Within GAM, monoclinic Ir$_{3}$Pt$_{2}$Ag (space group Cm) is found to have a D(E) averaged from about 0.2 eV below to about 0.2 eV above E$_{F}$ of 1.205 states/eV per atom. Within GFN1-xTB (tight binding), WCu7 (space group Fm-3m) is found to have a lowest ω$_{opt}$(Γ) (< 0 if imaginary) of 47.83 cm⁻¹. Within DFT-PBEsol, SrPtGa2Si (space group I4mm) is found to have a mean atomic volume of 19.4 A^3/atom. CsCl-type NiO was studied in SevenNet-0 (machine-learned potential) (remark: not the ground state), where its mean atomic volume equals 8.6 A^3/atom. Experiment gives NiO (Fm-3m) a volume of 9.08 Å³/atom (diffraction). Within HSE12s, orthorhombic Co$_{4}$RhNiAl$_{6}$ (space group Imm2) (-0.5% uniaxial strain along [001]) is found to have a calculated band-gap energy of 0.00 eV. Within HSE06@PBE, zincblende MgTe is found to have a calculated direct gap E$_{g}$,dir of 3.241 eV. As measured, it has a band gap of 3.5 eV (quoted in the Experimental column of Table 1). rhombohedral In$_{6}$Al$_{2}$N$_{3}$As$_{5}$ (space group R3m) was studied in PET-OMat-S (machine-learned potential), where its stiffness matrix element C11 equals -380.9 GPa, its stiffness matrix element C12 equals 516.0 GPa, its stiffness matrix element C13 equals 45.26 GPa, its stiffness matrix element C33 equals 138.7 GPa and its stiffness matrix element C44 equals 8.34 GPa. Within MEAM (force field), CSi4 (space group Imm2) (+4.5% biaxial strain in the (001) plane) is found to have an elastic strain energy of 37.92 meV/atom and an average in-plane normal stress (+ tensile, − compressive) of 8.140 GPa. Within DFT-r2SCAN, WRuNi2Ge2 (space group P4mm) is found to have a mean atomic volume of 13.3 A^3/atom. Within PET-OMat-S+D3(BJ) (machine-learned potential), cubic C$_{6}$N$_{4}$ (space group P$\bar{4}$3m) is found to have a mean atomic volume of 6.4 A^3/atom. Within DFT-HSE06, cubic Ag$_{2}$HfWO$_{6}$ (space group Fm$\bar{3}$m) is found to have a crystallographic density D$_{x}$ of 8.926 g/cc and a lattice parameter a of 7.945 Å. Within EAM (force field), tetragonal TiCoCu (space group I4mm) (at 7.5 GPa) (remark: doubtful: it relaxed to a cell whose proportions differ from the given one's by over 8%) is found to have a mean atomic volume of 12.7 A^3/atom. Within MACE-MPA-0 (machine-learned potential), orthorhombic KAcCl$_{4}$ (space group Imma) is found to have a transverse acoustic velocity v$_{T}$ in polycrystalline form of 1.746 km s⁻¹ and a Debye characteristic temperature from elastic data of 182.1 K. Within DFT-r2SCAN, monoclinic In$_{2}$Sc$_{3}$GaN$_{6}$ (space group Pm) is found to have a transverse acoustic velocity v$_{T}$ in polycrystalline form of 4.320 km s⁻¹ and a Debye characteristic temperature from elastic data of 631.4 K. Within DD-r²SCANH, SbNO2F6 (space group Cmmm) (at 8 GPa) is found to have a photon energy at which the absorption coefficient reaches 10 μm⁻¹ of 9.837 eV, a spectral reflectance at 589 nm of 3.530 %, a refractive index at 589 nm of 1.463, an Im(ñ) at 589 nm of 0.000, a refractive index at 193 nm of 1.531 and an Im(ñ) at 193 nm of 0.000. trigonal TiO$_{2}$ (space group P3$_{1}$21) was studied in GW (G0W0 from PBE), where its calculated band-gap energy equals 5.69 eV. Experiment gives TiO2 (phase not stated) a band gap of 3.0 eV (298 K).